1. CsRb2KH4 [P4/mmm]: PBEsol atomic volume 27 Å^3/atom
2. Mg3Y3PdSi2 [P-62m]: r2SCAN ρab (phonon-limited, 300 K) 88.92 micro-ohm cm, phonon-limited electrical resistivity ρc at 300 K 21.58 micro-ohm cm, electron-phonon interaction constant lambda 0.237, mean free path of electrons at 300 K 8.901 nm
3. MnCoRuSn [Pmmm]: optB88-vdW (remark: doubtful: it includes the strain energy of another functional's geometry) enthalpy of formation 0.0 eV atom⁻¹
4. In6SbPTe4 [C2/m]: r2SCAN lowest optical-branch frequency at the BZ center (negative for an imaginary mode) 42.59 cm⁻¹
5. MgSnS3 [Pnma]: r2SCAN (remark: without LO-TO splitting) highest optical phonon frequency at Γ 368 cm⁻¹
6. Ni2CuSn [I4/mmm], (001) in-plane biaxial strain of +2%, no out-of-plane cell relaxation: SCAN+rVV10 density of states within about 0.2 eV of the Fermi energy 0.558 states/eV per atom, avg. Fermi velocity vF 5.227 10⁵ m/s, elastic strain energy 9.538 meV atom⁻¹, mean in-plane normal stress in the tension-positive convention 6.085 GPa
7. YTiAg4 [Cmmm]: HSE06 density of states within about 0.2 eV of the Fermi energy 0.310 states/eV per atom, spin polarization around the Fermi energy -5.42 %, largest atomic spin magnetic moment 1.108 μ_B
8. SnS2 [Fd-3m], -1.2% uniaxial strain along [001]: RS-DDH calculated bandgap 2.3 eV [observed: unstrained SnS2 (P-3m1): band gap 2.28 eV (single crystal, XPS and inverse photoemission)]
9. Sr2Sb2O7 [Imma]: GW (G0W0@r2SCAN) calculated bandgap 3.8 eV [observed: band gap 4.0 eV (weberite)]
10. CuPt-type InAlP2, (0001) in-plane biaxial strain of -3%, no out-of-plane cell relaxation: GFN1-xTB (tight binding) elastic strain energy 23.38 meV atom⁻¹, mean in-plane normal stress in the tension-positive convention -5.631 GPa
11. Ca2SnS3 [P-3m1]: WC directionally averaged hole effective mass (harmonic mean) 0.426 m0
12. TaNi6Cd [P4/mmm], constrained to the TaNi6In lattice: MACE-MPA-0 (machine-learned potential) (remark: without LO-TO splitting) highest optical phonon frequency at Γ 244 cm⁻¹